First-principles data

[DFT (PBEsol)] hcp Re (remark: without LO-TO splitting): highest-frequency Γ mode without LO–TO splitting = 118 1/cm
[DFT (PBE)] MnCaF4 in I4/mcm, under biaxial strain of +1.2% in the (001) plane (remark: without LO-TO splitting): highest-frequency Γ mode without LO–TO splitting = 422 1/cm
[PET-OMat-S (machine-learned potential)] NiPdV2Si2 in R3m (remark: without LO-TO splitting): highest-frequency Γ mode without LO–TO splitting = 331 1/cm
[DFT (PBEsol)] Nb2LiKO6 in R32 (remark: without LO-TO splitting): highest-frequency Γ mode without LO–TO splitting = 891 1/cm
[rigid-ion Morse (force field)] Sn2SrCaO6 in I-42m (remark: without LO-TO splitting): highest-frequency Γ mode without LO–TO splitting = 862 1/cm
[SevenNet-0 (machine-learned potential)] wurtzite InAs (remark: without LO-TO splitting): highest-frequency Γ mode without LO–TO splitting = 189 1/cm; vs experiment: InAs (P63mc): highest zone-centre phonon = 217.2 cm⁻¹ (nanostructure, 78 K, Raman scattering)
[DFT (PBE)] ZrO2 in P4_2/nmc (remark: without LO-TO splitting): highest-frequency Γ mode without LO–TO splitting = 619 1/cm; vs experiment: highest zone-centre phonon = 648 cm⁻¹ (tetragonal, powder, Raman spectroscopy)
[PET-OMat-S (machine-learned potential)] Pb2BiAsS6 in C2/m (remark: without LO-TO splitting): highest-frequency Γ mode without LO–TO splitting = 264 1/cm
[r2SCAN+D3(BJ)-ATM] La4N2Se3 in Pnnm, on the lattice of La4N2S3 (remark: without LO-TO splitting): highest-frequency Γ mode without LO–TO splitting = 523 1/cm
[DFT-LDA] GaN in P-6m2 (remark: without LO-TO splitting): highest-frequency Γ mode without LO–TO splitting = 743 1/cm; vs experiment: GaN (F-43m): highest zone-centre phonon = 552 cm⁻¹
[DFT (PBEsol)] In3P2Sb in P3m1 (remark: without LO-TO splitting): highest-frequency Γ mode without LO–TO splitting = 310 1/cm; vs experiment: In3P2Sb (alloy, F-43m): highest zone-centre phonon = 295 cm⁻¹ (film, room-temperature Raman scattering)
[MACE-MPA-0 (machine-learned potential)] Ti2CaPbO6 in R3m (remark: without LO-TO splitting): highest-frequency Γ mode without LO–TO splitting = 811 1/cm
[DFT-LDA] 1T-PtSe2 in P-3m1, under biaxial strain of +2.4% in the (0001) plane (remark: without LO-TO splitting): highest-frequency Γ mode without LO–TO splitting = 213 1/cm
[r2SCAN meta-GGA] hcp Cd (remark: without LO-TO splitting): highest-frequency Γ mode without LO–TO splitting = 87 1/cm
[DFT (PBEsol)] α-cristobalite SiO2 (remark: without LO-TO splitting): highest-frequency Γ mode without LO–TO splitting = 1184 1/cm; vs experiment: highest zone-centre phonon = 1196 cm⁻¹ (powder, infrared spectroscopy)
[WC] Ni2PCl in P-4m2, under biaxial strain of +1% in the (001) plane (remark: without LO-TO splitting): highest-frequency Γ mode without LO–TO splitting = 502 1/cm